Simulation summary

molybdenum mononitride (MoN) (space group P63/mmc, #194) by vdW-DF3-opt1 → average volume per atom 9.9 Å³ per atom; vs experimental value: MoN (P63mc): volume = 10.01 Å³/atom (diffraction)
SbBiTeSe2 (space group Cm, #8) by DFT (LDA) → average volume per atom 28.6 Å³ per atom
BeCd3Se4 (space group P-43m) by PET-OMAD-S+D3(BJ) (machine-learned potential) → average volume per atom 24.0 Å³ per atom
TaTiMoRh (space group P4mm, #99) by DFT-PBEsol → average volume per atom 15.4 Å³ per atom